Task: estimate the HSE06 result for MgB2C2 in Pnnm (+1.8% shear strain between [010] and [001]).
Answer: computed smallest direct gap 2.621 eV

Task: estimate the r2SCAN result for Ge₅C in P3m1.
Answer: density 5.401 g/cm³, mean distance to the nearest neighbour 2.227 Å, lattice constant a 3.780 Å, lattice constant c 9.320 Å and mean distance from the C site to its 4 nearest neighbours 2.191 Å

Task: estimate the HSE06 result for KAuF4 in I4/mcm.
Answer: energy of formation -1.85 eV per atom

Q: What does r2SCAN give for phenacite-type trigermanium tetranitride (biaxially strained by -2% in the (10-10) plane) (remark: without LO-TO splitting)?
A: The top optical phonon is 947 cm⁻¹.
As measured, unstrained Ge3N4 (Fd-3m) has a highest zone-centre phonon of 854 cm⁻¹ (polycrystal, Raman).

Q: What does r2SCAN give for AgAlSeTe in Cc?
A: The static permittivity is 9.1.

Task: estimate the PBEsol result for Al8P5Sb3 in Pm.
Answer: volume 23.3 Å³ per atom

Task: estimate the r²SCAN+D3(BJ) result for Al₄TeSeS₂ in R3m (at 1 GPa).
Answer: lattice constant a 3.718 Å, lattice constant c 48.05 Å, density 3.278 g/cm³, mean distance to the nearest neighbour 2.425 Å, shortest distance from Se to its first shell of neighbours 2.432 Å and longest distance from Se to its first shell of neighbours 2.432 Å

Task: estimate the LDA result for CsHO in Cmc2₁ (biaxially strained by -1.5% in the (001) plane).
Answer: computed band gap 3.69 eV

Q: What does PBEsol give for Heusler VNi₂Al?
A: The lowest optical phonon at the zone centre (negative if imaginary) is 124.2 cm⁻¹.

Q: What does PET-OMAD-S (machine-learned potential) give for the Sr-Rh-Ag compound Sr₂RhAg in P4/mmm?
A: The lowest optical phonon at the zone centre (negative if imaginary) is 77.86 cm⁻¹.

Task: estimate the PBEsol result for InGaPBi in P3m1.
Answer: bulk modulus 52 GPa

Q: What does r²SCAN-L give for AlGa2B6 in R-3m?
A: The energy of formation is 0.29 eV per atom.